Computed values

| Formula | Space group | experiment | Theory | Result |
|---|---|---|---|---|
| FrBCl4 | Pmn21 | - | HSE | computed least direct gap 6.84 eV; computed band gap with spin-orbit coupling 6.76 eV; computed least direct gap with spin-orbit coupling 6.83 eV |
| Hg3TlCl7 | C2/m, monoclinic | - | HSE | computed least direct gap 3.82 eV; computed band gap with spin-orbit coupling 3.20 eV; computed least direct gap with spin-orbit coupling 3.78 eV |
| Li2CuP2O7 | C2/c | - | HSE | computed least direct gap 4.44 eV |
| Rb3NpF7 | Cm | - | r2SCAN+U | computed least direct gap 2.76 eV; computed band gap with spin-orbit coupling 2.63 eV |
| KIrHF6 | P1, triclinic | - | HSE | computed least direct gap 2.47 eV |
| wurtzite-derived beryllium silicon nitride | - | - | GW (G₀W₀@r2SCAN) | computed least direct gap 7.59 eV; quasiparticle weight at valence top 0.82; quasiparticle weight at conduction bottom 0.85 |
| barium orthotellurate | R-3, rhombohedral | - | HSE | computed least direct gap 4.41 eV; computed band gap with spin-orbit coupling 4.35 eV; computed least direct gap with spin-orbit coupling 4.41 eV |
| CsSrUCl6 | P-31c | - | HSE | computed least direct gap 3.31 eV |
| HfCdLi2F8 | I-4, tetragonal | - | HSE | computed least direct gap 8.37 eV; computed band gap with spin-orbit coupling 8.18 eV; computed least direct gap with spin-orbit coupling 8.36 eV |
| ThH2Se | Pmmn | - | r²SCAN | computed least direct gap 1.93 eV; computed band gap with spin-orbit coupling 1.69 eV |
| V2CuRa2F12 | P1, triclinic | - | r2SCAN+U | computed least direct gap 1.11 eV; computed band gap with spin-orbit coupling 1.10 eV |
| LiCsO | Cmce, orthorhombic | - | HSE | computed least direct gap 3.80 eV; computed band gap with spin-orbit coupling 3.78 eV |
| K2HgSiTe4 | I-42m | - | r2SCAN+rVV10 | computed least direct gap 1.06 eV; computed band gap with spin-orbit coupling 0.82 eV |
| Nb3SI3Cl4 | P3m1, trigonal | - | HSE | computed least direct gap 1.66 eV; computed band gap with spin-orbit coupling 1.42 eV; computed least direct gap with spin-orbit coupling 1.47 eV |
| ordered Zr0.5Ti0.5O2 | Cmmm, orthorhombic | Zr0.5Ti0.5O2 (alloy, Pbcn): band gap = 3.65 eV (diffuse reflectance at room temperature) | HSE | computed least direct gap 3.88 eV; computed band gap with spin-orbit coupling 3.68 eV |
| niobium oxytrifluoride | Aem2, orthorhombic | - | HSE | computed least direct gap 4.40 eV; computed band gap with spin-orbit coupling 4.37 eV |